We ran rev-vdW-DF2 on GeS3 (P21/m) (on the lattice of GeSe3) and found that its computed band-gap energy is 0.19 eV. As measured, unstrained GeS3 (amorphous) has an optical gap of 2.73 eV.

We ran r²SCAN-L on PbSiP2 (I-42d) and found that its computed band-gap energy is 0.16 eV.

When Mg2HgS2Te (I-4m2) is calculated with HSE06, the computed band-gap energy is 1.88 eV.

When Cu2GeS3 (Imm2) (+1% biaxial strain in the (001) plane) is calculated with PBEsol, the computed band-gap energy is 0.00 eV. Experimentally, unstrained Cu2GeS3 (Cc) has a band gap of 1.59 eV (exciton photoluminescence).

When W2Pt2AlCu (P21/m) is calculated with BLYP, the computed band-gap energy is 0.00 eV.

We ran r²SCAN+rVV10 on Ni3Sn4 (C2/m) (-2.4% uniaxial strain along [100]) and found that its computed band-gap energy is 0.00 eV. In the lab, unstrained Ni3Sn4 (C2/m) shows a band gap of 0 eV (metallic, no gap).

When TaRuCo2 (I4/mmm) is calculated with MVS, the computed band-gap energy is 0.00 eV.

We ran HSE03 on V2Ni3 (Cmcm) and found that its computed band-gap energy is 0.00 eV.

We ran r2SCAN on Zr2Ti2CrN5 (Cm) (spins parallel) and found that its computed band-gap energy is 0.00 eV.

When IrOBr (Pmmn) is calculated with HISS, the computed band-gap energy is 2.49 eV.

When cubic LaFeO3 is calculated with HISS (remark: doubtful), the computed band-gap energy is 2.22 eV.

When LiN3 (R-3m) (+1.12% shear strain between [0001] and [1-100]) is calculated with HSE06, the computed band-gap energy is 4.83 eV.

When SbF3 (Ama2) is calculated with GW (G0W0@r²SCAN), the computed band-gap energy is 7.10 eV. Experiment gives SbF3 (Ama2) an optical gap of 4.3 eV (UV-vis-NIR absorption edge).

We ran HSE06 on C5Cl3MnO5Sn (P21/c) (-1% biaxial strain in the (001) plane) and found that its computed band-gap energy is 4.70 eV.

When Sr3GeO (Pnma) (+2.4% uniaxial strain along [010], other dimensions held) is calculated with evGW0@r²SCAN (remark: doubtful: the k-mesh, or the interpolation on it, may be too coarse), the computed band-gap energy is 0.76 eV.

We ran r²SCAN+D3(BJ) on TiPt2S2Se4 (P-3m1) (+1% biaxial strain in the (0001) plane) and found that its computed band-gap energy is 0.00 eV.

When 2H-ScCuO2 (-0.75% uniaxial strain along [0001]) is calculated with M06-2X (remark: doubtful: the step to a band edge, which was taken from another method's bands, may not hold here), the computed band-gap energy is 6.96 eV. When unstrained ScCuO2 (phase not stated) is measured, the optical gap is 3.3 eV.

We ran MVS on C40 VSi2 (P6222) (+1% uniaxial strain along [0001]) and found that its computed band-gap energy is 0.00 eV. When unstrained VSi2 (P6222) is measured, the band gap is 0 eV (a metal, no gap).

When ScSe (P63/mmc) (on the lattice of ScTe) is calculated with rev-vdW-DF2, the computed band-gap energy is 0.00 eV.

When Ba2LaTaO6 (C2/m) (+0.5% uniaxial strain along [100]) is calculated with HSE06, the computed band-gap energy is 5.09 eV.

When C2N2S3 (Pnma) is calculated with DD-RSH-CAM, the computed band-gap energy is 4.97 eV.

We ran HSE06@PBE on Rb4SiO4 (P-1) (-3% uniaxial strain along [100]) and found that its computed band-gap energy is 4.39 eV.

We ran HSE12s on YAB (YAl3B4O12) (at 12 GPa) and found that its computed band-gap energy is 7.92 eV. Experimentally, YAl3B4O12 (R32) at ambient pressure has an optical gap of 7.5 eV (ultraviolet transmission cutoff).

When Mg4ZnSe5 (R3m) is calculated with HSE06, the computed band-gap energy is 3.05 eV.

We ran HSE06 on KAlS2 (C2) and found that its computed band-gap energy is 4.37 eV.

We ran HSE12 on Cs2SnCl2At2 (I4/mmm) (at 2 GPa) and found that its computed band-gap energy is 1.97 eV.

We ran r2SCAN on In6GaAlN8 (P3m1) (+2.4% biaxial strain in the (0001) plane) and found that its computed band-gap energy is 0.59 eV.

We ran rev-vdW-DF2 on C6H5BrN2 (P-1) (at 4 GPa) and found that its computed band-gap energy is 1.74 eV.

When 2H-SrNiO3 (+1.5% uniaxial strain along [1-100]) is calculated with LDA, the computed band-gap energy is 1.05 eV.

We ran HSE06 on Mn2Se3 (P21/m) and found that its computed band-gap energy is 0.00 eV.

We ran r²SCAN0 on Ba4SbAsBr2 (I-4m2) and found that its computed band-gap energy is 1.97 eV.

When TiNbSe2Te2 (P3m1) (on the lattice of HfNbSe2Te2) is calculated with HISS, the computed band-gap energy is 0.00 eV.